Within r2SCAN, YCo [Pm3̄m] (no spin) is found to have a G of 47 GPa and a modulus of elasticity of 122 GPa.
LiFeRh₂ [Fm3̄m] was studied in PBE, where its mass density equals 8.71 g/cm³, its energy above the lowest-energy combination of other phases equals -8 meV/atom, its energy of cohesion equals 4.63 eV atom⁻¹ and its D(EF) equals 0.66 per eV per atom.
Within PBE, Ir₂ZrGa [I4/mmm] is found to have a heat of formation of -0.8 eV atom⁻¹.
Cu₂PNS₂ [Cmc2₁] was studied in HSE06, where its calculated lowest direct bandgap equals 2.39 eV.
Within r2SCAN, CoCr5S8 [P2/m] is found to have a net spin moment of 0.0 μB/atom.
Within r2SCAN, CsAlI₄ [P2₁2₁2₁] is found to have a heat of formation of -1.2 eV atom⁻¹.
BaCaFe4O8 [P-31m] was studied in PBE, where its mean atomic volume equals 14 Å3/atom. Measurements on it find a volume of 13.93 Å³/atom (diffraction).
Within r²SCANh, Na₂Cd₄S₅ [R3m] is found to have a heat of formation of -0.9 eV atom⁻¹.
Within r²SCAN0, Mg₂SiO₄ [Cmc2₁] is found to have a mean atomic volume of 8 Å3/atom. When Mg2SiO4 (Pnma) is measured, the volume is 10.34 Å³/atom (diffraction).
Cu₂Te₃ [Immm] was studied in r2SCAN, where its net spin moment equals 0.0 μB/atom.
GdCuSi [P6₃/mmc] was studied in PBE, where its maximum local magnetic moment equals 6.98 μB, its magnetisation μ0M equals 1.43 T, its magnitude of the spin polarization at the Fermi level equals 69 % and its energy advantage of parallel spin alignment over the best alternative arrangement equals 5 meV per magnetic atom. In experiments on GdCuSi (AlB2 type, P6/mmm), the saturation moment per atom is 2.3 μB.
CuMnFeO4 [Imma] was studied in r2SCAN, where its mass density equals 5.34 g/cm³, its energy above the lowest-energy combination of other phases equals 29 meV/atom and its energy of cohesion equals 4.86 eV atom⁻¹.
Within PBE, EuAu₂ [P6/mmm] is found to have a maximum local magnetic moment of 6.78 μB, a magnetisation μ0M of 1.11 T, a magnitude of the spin polarization at the Fermi level of 48 % and an energy advantage of parallel spin alignment over the best alternative arrangement of 6 meV per magnetic atom.
Pb₄GdTe₅ [C2/m] was studied in r²SCAN+rVV10, where its mass density equals 7.95 g/cm³, its energy above the lowest-energy combination of other phases equals 82 meV/atom, its energy of cohesion equals 3.59 eV atom⁻¹ and its D(EF) equals 0.61 per eV per atom.
NaSbSe₂ [P2₁/c] was studied in r2SCAN, where its clamped-ion permittivity ε∞ computed with the r2SCAN functional equals 9.49.
Rb₂Ba₂V₃F₁₂ [R3̄m] was studied in r²SCAN+U, where its mass density equals 4.64 g/cm³ and its energy above the lowest-energy combination of other phases equals 95 meV/atom.
MgBe₅SiC₄ [R3m] was studied in r2SCAN, where its net spin moment equals 0.0 μB/atom.
Within r2SCAN, SrFe₂O(BO₃)₂ [R3̄] is found to have a mean atomic volume of 15 Å3/atom.
Within a test of r²SCAN+U+rVV10's magnetic order (no splitting calculated), TlCoCl₃ [P6₃/mmc] is found to have a mean altermagnetic spin-splitting energy calculated with the HSE06 hybrid functional of 0.000 eV.
Within r²SCAN+U+rVV10, MnTiBr₅ [C2/m] is found to have a mean atomic volume of 28 Å3/atom.
Within r²SCAN+rVV10, Cs₂CuCo(CN)₆ [Fm3̄m] is found to have a mean atomic volume of 17 Å3/atom.
Within r2SCAN, Cs₂BaPbF₆ [R3] is found to have a mean atomic volume of 23 Å3/atom.
Within r2SCAN, CaMnCo₄ [Cmmm] is found to have a heat of formation of 0.0 eV atom⁻¹.
Within r2SCAN, Fe5NiAs6 [C2/m] is found to have a mean atomic volume of 15 Å3/atom.
NbNS₄ [P1̄] (compare: mixture) was studied in BEEF-vdW against the same mixture, where its ΔE vs. competing-phase mixture (BEEF-vdW) equals 3 meV/atom.
KYBe₄N₄ [I4/mcm] (temperature: 1600) was studied in PET-MAD, by classical dynamics, where its linear thermal expansivity α averaged over 300–1600 K in MD with a foundation potential equals 17.9 ppm/°C.
HfZn₂Ga₂ [Cmmm] was studied in PBE, where its G equals 50 GPa and its modulus of elasticity equals 127 GPa.
BaIn₂O₂S₂ [P3̄m1] was studied in r2SCAN, where its net spin moment equals 0.0 μB/atom.
Rb₂SnTa₂O₇ [Fmm2] was studied in HSE06, where its calculated bandgap equals 3.3 eV.
ScCrC₂ [P6₃/mmc] was studied in PBE, where its bulk modulus B0 equals 211 GPa.
Within r²SCAN+U, double perovskite La₂CoIrO₆ is found to have a mean atomic volume of 13 Å3/atom.
Within r2SCAN, ordered In₀.₂Al₀.₈As [I4̄] is found to have a net spin moment of 0.0 μB/atom.